DFT results

DFT-r2SCAN predicts that orthorhombic MgHg2Se2Te (space group Cmc2_1) has a volume of 30 Å³/atom.

DFT-PBEsol gives trigonal YScAg2Ge2 (space group P3m1) a volume of 19 Å³/atom.

optB88-vdW gives rhombohedral SnWS4 (space group R3m) a volume of 21 Å³/atom.

DFT-r2SCAN gives tetragonal YAgSe2 (space group P-42_1m) a volume of 25 Å³/atom.

r²SCAN+SOC predicts that monoclinic YC2 (space group C2/m) has a volume of 13 Å³/atom. As measured, YC2 (I4/mmm) has a volume of 13.95 Å³/atom (diffraction).

PET-MAD-S 1.6+D3(BJ) (machine-learned potential) gives hexagonal FrYS2 (space group P6_3/mmc) a volume of 30 Å³/atom.

PET-MAD-S 1.6+D3(BJ) (machine-learned potential) gives CdAt2 (space group R-3m) (at 0.5 GPa) a volume of 37 Å³/atom.

DFT-HSE06 gives monoclinic K2CuF2Br2 (space group C2/m) a volume of 23 Å³/atom.